Simulation summary

TiSn2S5Se (space group P3m1), +0.75% uniaxial strain along [0001] by rev-vdW-DF2 -> energy difference ΔE with respect to the unstrained lattice 0.027 meV/atom, uniaxial stress σ (positive in tension) 0.189 GPa
Pb2ZrTiO6 (lead zirconate titanate 50/50) (space group I4/m, no. 87), +3% biaxial strain in the (001) plane, other dimensions held by DFT-PBEsol -> nearest-neighbor distance averaged over all atoms 2.146 Å, minimum first-shell coordination distance d_min of Pb 2.700 Å, distance from Pb to its farthest first-shell neighbor 3.095 Å
Co9GdMn2Ni (space group Imm2, no. 44) by PBE+U -> net spin moment 0.99 Bohr magnetons per atom
S2Sc2Se (space group I-4m2, no. 119) by DFT (LDA) (remark: doubtful: the gap is so narrow that the bands may be inverted) -> CBM effective mass 0.22 mₑ
MoTe4W, two-dimensional (2D) nanosheet by rev-vdW-DF2 -> ionization potential (IP) 4.16 eV
C2GeSi3 (space group Cm, no. 8) by DFT-PBEsol -> unit-cell parameter a 14.54 Å, unit-cell edge length b 3.134 Å, c-axis lattice parameter 7.006 Å, density 3.860 g/cm^3, nearest-neighbor distance averaged over all atoms 1.977 Å, conventional-cell β 102.8 °
GeSi5N8 (space group I-4) by DFT (r2SCAN) -> total (electronic + ionic) dielectric constant 9.1
Mo2Se3Te (space group P3m1), -1.5% uniaxial strain along [11-20], other dimensions held by HSE06@PBE -> calculated minimum direct band gap 1.760 eV; vs lab value: Mo2Se3Te (alloy, P63/mmc): optical gap 1.42 eV (1 layer, photoluminescence peak)
S2Se4Sn3 (space group P3m1, no. 156) by DFT (LDA) (remark: doubtful: it includes the strain energy of another functional's geometry) -> formation energy per atom -0.36 eV/atom
Si3Ge2Sn (space group P3m1), +0.75% uniaxial strain along [1-100] by DFT-PBE -> mean atomic volume 24.1 Å³ per atom
LaOI (lanthanum oxide iodide) (space group P4/nmm, no. 129) by PBE+D3 -> mean atomic volume 26.3 Å³ per atom; vs lab value: volume 26.12 Å³/atom (diffraction)
NbO4V (space group Pmma, no. 51), -1.5% uniaxial strain along [010] by MACE-MPA-0 (machine-learned potential) -> energy difference ΔE with respect to the unstrained lattice 1.806 meV/atom, uniaxial stress σ (positive in tension) -2.025 GPa
AlPO4 (space group I-4), -1% biaxial strain in the (001) plane by HSE06@PBE -> calculated band gap 7.72 eV; vs lab value: unstrained AlPO4 (phase not stated): optical gap 8.1 eV
W2NbCN2 (space group Cm), Cm order with 67% unlike pairs by DFT-PBE -> DOS near EF (about ±0.4 eV) 0.385 states/eV per atom, energy relative to the Pm ordering 10.39 meV/atom
CMg2OSr (space group P3m1, no. 156), -2.4% biaxial strain in the (10-10) plane by SevenNet-0 (machine-learned potential) -> wavenumber of the lowest-lying optical phonon at the Brillouin zone centre (negative if imaginary) 128.3 cm⁻¹
AgNi2Al (space group P3m1), -3.6% biaxial strain in the (10-10) plane by DFT (r2SCAN) -> DOS near EF (about ±0.2 eV) 0.644 states/eV per atom, avg. Fermi velocity vF 3.218 10⁵ m/s, DOS spin polarization near EF -44.15 %, maximum local spin moment 0.810 μ_B